compound, symmetry, case, method, remark, result, measured
Zn5S3Se2, R3m, -1.5% uniaxial strain along [0001], r²SCAN, -, hole effective mass (harmonic mean over directions) 0.422 mₑ; energy difference ΔE with respect to the unstrained lattice 1.838 meV/atom; uniaxial stress (tension positive) -1.786 GPa, -
HgCdSTe, "R3m, no. 160", (0001)-plane biaxial strain: -2%, rev-vdW-DF2, -, energy difference ΔE with respect to the unstrained lattice 5.538 meV/atom; direction-averaged in-plane stress σ_ip (positive for tension) -1.431 GPa, -
Ag3PO4, P-43n, +2.25% biaxial strain in the (001) plane, r²SCAN, -, optical absorption threshold at 10 per micron 3.919 eV; reflectance (589 nm) 12.63 %; index of refraction at 589 nm 2.100; imaginary refractive index (589 nm) 0.073; index of refraction at 193 nm 2.007; imaginary refractive index (193 nm) 0.981, "unstrained Ag3PO4 (P-43n): refractive index = 1.975 (powder, at 589 nm, grain immersion in index oils)"
In₂Mg₂O₅ (indium magnesium oxide), "P3̄m1, no. 164", -, r2SCAN+rVV10, -, volume 11.7 Å^3/atom, -
pyrite-type SiN₂, -, uniaxial [001] strain of -1.2%, r2SCAN+rVV10, doubtful, hole effective mass (harmonic mean over directions) 0.709 mₑ, -
CoMn, P4/mmm, -, r2SCAN+SOC, -, D(E) averaged from about 0.4 eV below to about 0.4 eV above E_F 1.074 states/eV per atom; maximum atom-resolved spin moment 2.863 μ_B; maximum absolute local orbital moment 0.054 μ_B, -
CuCo₄NiGa₂ intermetallic, "R3̄m, no. 166", -, r²SCAN, -, magnetic moment per atom 0.71 Bohr magnetons per atom, -
HfIrPd, Cmcm, -, r2SCAN+rVV10, -, formation energy per atom -0.78 eV atom⁻¹, -